Ni3Co3Fe2 (space group P-4m2), (001) biaxial strain, ε = -0.8% by DFT-PBE → net magnetization 1.49 μB per atom
Ti2SiGeO8 (space group Immm), (001) biaxial strain, ε = +0.5% by DFT-r2SCAN → reciprocal of the direction-averaged inverse hole effective mass 1.673 m_0, energy difference ΔE with respect to the unstrained lattice 1.086 meV atom⁻¹, mean in-plane stress (negative in compression) 3.638 GPa
ZrTa2NbN4 (space group Cmmm) by WC → near-Fermi-level density of states (DOS, window half-width ≈ 0.2 eV) 0.385 states/eV per atom
SnO (space group Pmn21), (010) biaxial strain, ε = -1.2% by rVV10 → lowest optical phonon frequency at Γ (imaginary shown as negative) 94.13 cm-1
MnVSr3O8 (space group R3m) by PET-OMat-S (machine-learned potential) → atomic volume 14.5 Å³ per atom
MoNiP2 (space group P63/mmc), uniaxially strained by +2.4% along [0001], zero transverse strain by DFT-PBE → lowest optical phonon frequency at Γ (imaginary shown as negative) 109.5 cm-1
Sr2GaSbO6 (space group I4/m) by vdW-DF-cx → calculated band gap Eg 1.46 eV [measured: band gap 3.52 eV (powder, 295 K, diffuse reflectance)]
BaAl2TiO6 (space group R32) by DFT-r2SCAN (remark: doubtful: it includes the strain energy of another functional's geometry) → ΔEf -2.96 eV atom⁻¹
HgSiNP (space group P3m1), -1.5% uniaxial strain along [11-20] by DFT-PBE → lowest optical phonon frequency at Γ (imaginary shown as negative) 60.95 cm-1
Ta2LiKO6 (space group Pmm2) by DFT (LDA) → electron effective mass 0.46 m_0
TiHfGe2O8 (space group I-4m2) by DFT-PBE → density 6.017 g/cc, mean distance to the closest neighbouring atom 1.825 Å, a-axis length 6.616 Å, cell parameter along the c axis 6.300 Å, mean distance d_avg of the 8 nearest atoms from the Ti site 2.150 Å
cubic Rb2SiF6, uniaxial strain ∥ [001]: -0.5% by DFT-r2SCAN → electron effective mass 0.54 m_0